DFT results

La2ScTaO7 [Imma, #74], substitutional cadmium on the scandium site (Cd_{Sc}), 1-in-4 replacement
functional: HSE06
remark: doubtful: it includes the strain energy of another functional's geometry
substitution energy: 8.8 eV

MgBeGe2P4 [C2, #5]
functional: HSE06
density: 3.205 g/cm³
mean distance to the nearest neighbour: 2.275 Å
mean distance from Mg to its 4 nearest neighbours: 2.470 Å
mean distance from Be to its 4 nearest neighbours: 2.212 Å

Hf3Zr3AuSb2 [P-62m, #189]
functional: r²SCAN
volume: 22 Å³ per atom

germanium diselenide [C2/m, #12], substitutional phosphorus on the selenium site (P_{Se}), 1-in-24 replacement
functional: LDA
net spin moment of the cell: 1 μB
largest spin moment on one atom: 0.663 μB

Cs2HOCl [P21/m, #11]
functional: HSE06
calculated smallest direct gap: 5.220 eV

V3Mo5N8 [P-6m2, #187]
functional: HSE06
density of states within about 0.4 eV of the Fermi level: 0.305 states/eV per atom

Au5Ag2Cu [C2/m], neutral Ag-on-Au antisite (next to 8 Au and 4 Cu), 32-atom cell
functional: r2SCAN+SOC
density of states within about 0.4 eV of the Fermi level: 0.285 states/eV per atom

Nb8Ni [I4/mmm, #139], (110) surface, 6.8 Å thick layer
functional: HSE06
calculated band gap: 0.0 eV

ZrRhAs [F-43m, #216]
functional: r2SCAN+rVV10
hole mass (harmonic mean over directions): 0.336 m_e

tellurium tetraiodide [P-1, #2], substitutional selenium on the tellurium site (Se_{Te}), 1-in-6 replacement
functional: HSE06+D3(BJ)
calculated widest gap near the Fermi level: 1.722 eV
calculated gap between filled and empty levels: 1.722 eV

PtSeTe [P-3m1, #164], neutral antisite selenium on the platinum sublattice (Se_{Pt}) (next to 3 Se and 3 Te), 36-atom host supercell, chemical potentials taken from the elemental phases
functional: HSE06+D3(BJ)
remark: doubtful: it includes the strain energy of another functional's geometry
defect formation energy: 1.8 eV

Rb2LiCrBr6 [P-3m1, #164], (10-10) surface, 6.3 Å thick layer
functional: GGA-PBEsol
electron affinity: 3.7 eV

TlInSe [C2/m, #12], (100) surface, 21.6 Å thick layer
functional: GGA-PBEsol
surface energy: 0.3 J/m²

Th2S3-type Ti2O3 [Pnma]
functional: evGW0@r2SCAN
calculated widest gap near the Fermi level: 0.651 eV
calculated gap between filled and empty levels: 0.651 eV
experimental value: Ti2O3 (corundum, R-3c): band gap 0.1 eV (earlier experiment)

Ag2TeI6 [P-31m, #162], two-dimensional (2D) nanosheet, N = 4 layers
functional: PBEsol+D3
ionization potential: 5.6 eV

Y2Pt3Pd3 [Pmmm, #47], substitutional zinc on the platinum site (Zn_{Pt}) (site 3 of 3), 1-in-12 replacement
functional: r²SCAN
lattice constant a: 4.037 Å
lattice constant b: 4.110 Å
lattice constant c: 8.285 Å
mean distance from the doped site to its 12 nearest neighbours: 2.888 Å
change in volume per atom: 0.030 %